Calculated properties

HSE06+D3 run on magnesium telluride (R3m, #160) finished: volume = 32.0 Å³/atom; vs expt.: MgTe (P63mc): volume = 32.42 Å³/atom (diffraction)
HSE06 hybrid DFT run on CuZn2Au3Si2Te8 (P2) finished: net moment = 0.00 μB/atom
r2SCAN meta-GGA run on Ti3Mo (Immm), (112) surface finished: surface energy = 2.16 J/m2
r2SCAN+rVV10 run on CsRu(CN)3 (P4bm, #100) finished: energy of formation = -0.25 eV/atom
r2SCAN meta-GGA run on tetragonal strontium titanate finished: density = 5.11 g/cm³, energy above competing phases = -47 meV/atom, cohesive energy = 6.45 eV/atom; vs expt.: SrTiO3 (Pm-3m): density = 5.123 g/cm³ (298 K)
r2SCAN meta-GGA run on Y2NiIr (Fm-3m, #225) finished: density = 9.08 g/cm³, energy above competing phases = 39 meV/atom, cohesive energy = 5.63 eV/atom, states at Fermi level = 0.53 per eV per atom
r2SCAN meta-GGA run on Pd2ThS4 (I41/a) finished: computed least direct gap = 1.11 eV
r2SCAN meta-GGA run on Mg2CdV2O8 (P21/c) finished: bulk modulus = 76 GPa
r2SCAN meta-GGA run on TaCu3 (P4/mmm, #123) finished: shear modulus = 48 GPa, Young's modulus = 131 GPa
r2SCAN+rVV10 run on LiGeTaO5 (P21/c) finished: energy of formation = -2.54 eV/atom
r2SCAN meta-GGA run on ordered K0.5Na0.5InO2 (R-3m, #166) finished: energy of formation = -1.85 eV/atom
r2SCAN meta-GGA run on carbon dioxide (P4_2/mnm, #136) finished: shear modulus = 4 GPa, Young's modulus = 10 GPa; vs expt.: CO2 (solid, Pa-3): Young's modulus = 13.12 GPa (80 K)
r2SCAN+rVV10 run on Ba3Sb2As2 (Fdd2, #43) finished: volume = 36.5 Å³/atom
r2SCAN+rVV10 run on Cs2Au3 (Immm), (100) surface finished: work function = 2.39 eV
r2SCAN+U run on ZnNiO2 (P4/mmm, #123) finished: density = 6.87 g/cm³, energy above competing phases = 55 meV/atom
phonons at Γ and the response to a field (r2SCAN) run on ordered Hg0.5Zn0.5Se (I-42d, #122) finished: static permittivity, as AMSET was given it = 16.6, polar phonon's effective energy = 16 meV